[DD-r2SCANH] sodium beryllium arsenide (NaBeAs) (space group P63/mmc), in the NaBeSb lattice: calculated min. direct gap = 2.116 eV
[DFT (r2SCAN)] ZnGeO3 ilmenite: calculated min. direct gap = 3.360 eV
[PBE0] ordered LiCl0.5I0.5 (space group I-42d), (001) biaxial strain, ε = +3%: calculated min. direct gap = 6.124 eV
[MN12-SX] Hg3GeO4 (space group P1): calculated min. direct gap = 3.115 eV
[hybrid DFT (HSE06)] lanthanum aluminum selenide (LaAlSe2) (space group Pmn21): calculated min. direct gap = 1.959 eV
[TPSSh] CuAgIn2Se2Te2 (space group P1), +1.5% shear deformation between [010] and [100]: calculated min. direct gap = 0.620 eV
[hybrid DFT (HSE06)] Ga2Al3P2As3 (space group R3m): calculated min. direct gap = 2.167 eV
[DD-RSH-CAM] hafnium sulfide (HfS3) (space group P21/m), +1% strain applied along the [100] axis: calculated min. direct gap = 2.254 eV; vs measured: HfS3 (monoclinic ZrSe3-type, P21/m): smallest direct gap = 2.3 eV (nanostructure, UV-vis-NIR absorption)